Calculated properties

We ran r2SCAN meta-GGA on SrNb3Br9 (space group P-1) and found that its shear modulus is 5 GPa and its Young's modulus is 13 GPa.
When rhombohedral SnIn3Pd4 (space group No. 146) is calculated with DFT (PBEsol), the shear modulus is 46 GPa and the Young's modulus is 124 GPa.
We ran r2SCAN meta-GGA on rhombohedral Al8Ir2Ni7Si2 (space group No. 166) and found that its shear modulus is 69 GPa and its Young's modulus is 185 GPa.
We ran DFT (PBEsol) on trigonal Zr2Hf2YCsN6 (space group No. 164) and found that its shear modulus is 103 GPa and its Young's modulus is 257 GPa.
We ran r2SCAN meta-GGA on triclinic Fe3Gd4O12 (space group No. 2) and found that its shear modulus is 64 GPa and its Young's modulus is 162 GPa.
When LuGaF6 (space group R-3) is calculated with r2SCAN meta-GGA, the shear modulus is 27 GPa and the Young's modulus is 49 GPa.
We ran r2SCAN meta-GGA on cubic Sn4Au4Zr3 (space group No. 215) and found that its shear modulus is 41 GPa and its Young's modulus is 109 GPa.
When stishovite (SiO2) (space group No. 136) is calculated with r2SCAN meta-GGA, the shear modulus is 226 GPa and the Young's modulus is 546 GPa. Experiment gives it a shear modulus of 220 GPa (ultrasonic sound velocities) and a Young's modulus of 531 GPa (ultrasonic sound velocities).
We ran r2SCAN meta-GGA on orthorhombic Cd3Pt5 (space group No. 47) and found that its shear modulus is 56 GPa and its Young's modulus is 153 GPa.
We ran r2SCAN meta-GGA on AlHf3C2 MAX phase and found that its shear modulus is 131 GPa and its Young's modulus is 311 GPa.
We ran r²SCAN+rVV10 on trigonal In2AuCsS4 (space group No. 164) and found that its shear modulus is 15 GPa and its Young's modulus is 40 GPa.
We ran r2SCAN meta-GGA on orthorhombic NbTaSi (space group No. 62) and found that its shear modulus is 119 GPa and its Young's modulus is 299 GPa.
When LiAgAlBS4 (space group I-4) is calculated with r2SCAN meta-GGA, the shear modulus is 30 GPa and the Young's modulus is 80 GPa.
We ran r2SCAN meta-GGA on tetragonal Sn4Co4Mn2Nb (space group No. 123) and found that its shear modulus is 35 GPa and its Young's modulus is 85 GPa.
We ran r2SCAN meta-GGA on YIr(CN)4 (space group I4/m) and found that its shear modulus is 18 GPa and its Young's modulus is 38 GPa.
When RbPb2BiSe4 (space group R-3m) is calculated with r2SCAN meta-GGA, the shear modulus is 21 GPa and the Young's modulus is 53 GPa.